Calculations on a two-dimensional crystal of molybdenum disulfide with RPBE (remark: without LO-TO splitting) yield a highest phonon wavenumber at q = 0 (without LO–TO splitting) of 452 cm-1. Calculations on Ni3Zn intermetallic in Pm-3m, cubic with PBEsol yield an elastic Debye temperature θD of 431.8 K. With PET-MAD-S 1.6 (machine-learned potential), we obtain for beta-tin silicon in I4_1/amd, tetragonal an energy difference ΔE with respect to the Cmcm phase of 311.9 meV per atom. Calculations on ordered Sc0.5Ga0.5N in P3m1, trigonal (+3.6% shear, axes [11-20] and [0001]) with PBE yield a me* of 0.27 mₑ. With PBE+D3, we obtain for calcium oxide (remark: doubtful; without LO-TO splitting) a highest phonon wavenumber at q = 0 (without LO–TO splitting) of 263 cm-1. In the lab, it shows a highest zone-centre phonon of 311 cm⁻¹. Calculations on half-Heusler IrMnSb in F-43m, cubic (under uniaxial strain of +2.4% in the [001] direction) with revPBE yield a DOS within ~0.2 eV of EF of 0.490 states/eV per atom, a ⟨vF⟩ of 4.255 10⁵ m/s, a spin polarization around the Fermi energy of 41.63 % and a maximum site-projected spin moment of 3.304 μ_B. Calculations on Ge2HfZrO6 in I4mm, tetragonal (6 GPa) with PBEsol yield a mh* (harmonic average over directions) of 0.646 mₑ. With LDA, we obtain for antimony triiodide in P6_3, hexagonal (remark: doubtful) a volume of 37.6 Å³/atom. As measured, SbI3 (R-3) has a volume of 42.20 Å³/atom (diffraction).